alpha-BeH$_{2}$ (space group Ibam) by PBE+D3 => bulk modulus B 29 GPa
rhombohedral BiFeO$_{3}$ (space group R3c) by vdW-DF3-opt2 => bulk modulus B 114 GPa; vs observed: bulk modulus 100 GPa (powder, synchrotron XRD in a diamond anvil cell at room temperature)
PrRu4P12 (space group Im-3) by r2SCANh => bulk modulus B 182 GPa; vs observed: bulk modulus 207 GPa (give or take 12, at room temperature, by x-ray diffraction under pressure, on a powder)
filled skutterudite PrFe$_{4}$P$_{12}$ by PET-OMat, Reuss's bound at 300 K, on a structure that the potential relaxed and DFT didn't => bulk modulus B 143 GPa
inverse spinel MgIn$_{2}$S$_{4}$ (space group Imma) by rev-vdW-DF2 => bulk modulus B 68 GPa
orthorhombic Li$_{2}$GeO$_{3}$ (space group Cmc2$_{1}$) by revPBE+D3 => bulk modulus B 75 GPa
nichromite (NiCr$_{2}$O$_{4}$) by MS2, Reuss's bound, as under hydrostatic pressure => bulk modulus B 176 GPa; vs observed: NiCr2O4 (I41/amd): bulk modulus 183 GPa (powder, 300 K, synchrotron XRD in helium-loaded diamond-anvil cell)
hexagonal close-packed Tc by vdW-DF2 => bulk modulus B 248 GPa; vs observed: bulk modulus 278 GPa (hcp, polycrystal, 298 K)
MgCu2-type LaAl$_{2}$ by DFT-PBEsol => bulk modulus B 72 GPa; vs observed: bulk modulus 69 GPa
rutile TiO$_{2}$ (space group P4$_{2}$/mnm) by RPBE => bulk modulus B 189 GPa; vs observed: bulk modulus 216 GPa (rutile)
rhombohedral KAl$_{3}$(SO$_{4}$)$_{2}$(OH)$_{6}$ (space group R$\bar{3}$m) by BEEF-vdW, Reuss's bound, as under hydrostatic pressure => bulk modulus B 40 GPa
cubic Ag (space group Fm$\bar{3}$m) by AM05 => bulk modulus B 116 GPa; vs observed: bulk modulus 100 GPa (approximate value)
fcc Cu by HSE06+D3 => bulk modulus B 160 GPa; vs observed: bulk modulus 137.3 GPa (fcc, 300 K, resonant ultrasound spectroscopy)
MnSiO3 (space group P21/c) by optB86b-vdW, Reuss's bound, as under hydrostatic pressure => bulk modulus B 72 GPa; vs observed: bulk modulus 102 GPa (clinopyroxene P21/c)
gamma-CuBr (space group F-43m) by PBE0 => bulk modulus B 42 GPa; vs observed: bulk modulus 36.6 GPa (powder, high-pressure neutron diffraction)
cubic rubidium calcium fluoride RbCaF$_{3}$ (space group Pm$\bar{3}$m) by r2SCANh => bulk modulus B 56 GPa; vs observed: bulk modulus 50 GPa (295 K, high-pressure neutron powder diffraction)